Computed values

Within vdW-DF-cx, CdI2-type SiS2 is found to have a calculated smallest direct gap of 1.961 eV. γ-Si3N4 in Fd-3m, cubic (+3.6% shear strain between [001] and [110]) was studied in PBEsol, where its static dielectric constant equals 12.6. As measured, unstrained Si3N4 (phase not stated) has a static permittivity of 7.5 (300 K). Within r2SCAN+rVV10, r-BN in R3m (remark: without LO-TO splitting) is found to have a highest zone-center phonon of 1364 cm-1. In the lab, it shows a highest zone-centre phonon of 1366 cm⁻¹ (rhombohedral, ABC stacking, powder, Raman spectroscopy). FePt2Ni in P4/mmm (-2.25% uniaxial strain along [001], other dimensions held) was studied in PBEsol, where its lowest optical phonon at the zone centre (negative if imaginary) equals 113.1 cm⁻¹. Within PBEsol, LiBiOSe in P4/nmm (-2.25% biaxial strain in the (001) plane, other dimensions held) (remark: without LO-TO splitting) is found to have a highest zone-center phonon of 487 cm-1. chalcopyrite CuInTe2 (-1.5% biaxial strain in the (110) plane) was studied in PBEsol+D3, where its calculated smallest direct gap equals 0.161 eV. Experiment gives unstrained CuInTe2 (I-42d) a band gap of 0.95 eV. MgCdZn3Te5 in Imm2, orthorhombic was studied in PBEsol, where its lowest optical phonon at the zone centre (negative if imaginary) equals 30.22 cm⁻¹. Within SevenNet-l3i5+D3(BJ) (machine-learned potential), Ba2CaZnC4O12 in Pm is found to have a formation energy of -2.09 eV/atom. Within r2SCAN, Zr5TiSi4 in P4/m is found to have a formation energy of -0.91 eV/atom. Cr3WSb8 in P422, tetragonal (-1.2% biaxial strain in the (110) plane) was studied in PBEsol, where its lowest optical phonon at the zone centre (negative if imaginary) equals 60.93 cm⁻¹. Within rev-vdW-DF2, ScCo2Cd in C2/m, monoclinic is found to have a density of states within about 0.4 eV of the Fermi level of 1.159 states/eV per atom, a spin polarisation near the Fermi level of -47.00 % and a largest spin moment on one atom of 0.470 μB. RhPt2Si in C2/m, monoclinic was studied in HSE06, where its calculated band gap equals 0.00 eV. MgTiAuZn in F-43m, cubic was studied in PBEsol+SOC, where its volume equals 16.1 Å³/atom. SiSSe in Ima2, orthorhombic was studied in r2SCAN+rVV10, where its energy relative to the C2/m structure equals 3.35 meV/atom. rock-salt PbSe (+2.25% shear strain between [110] and [001]) was studied in LC-ωPBE, where its calculated band gap equals 4.09 eV. When unstrained PbSe (NaCl type, Fm-3m) is measured, the band gap is 0.26 eV (at L). Within PET-OMat-S (machine-learned potential), YTi3 in Cmcm, orthorhombic (remark: without LO-TO splitting) is found to have a highest zone-center phonon of 228 cm-1.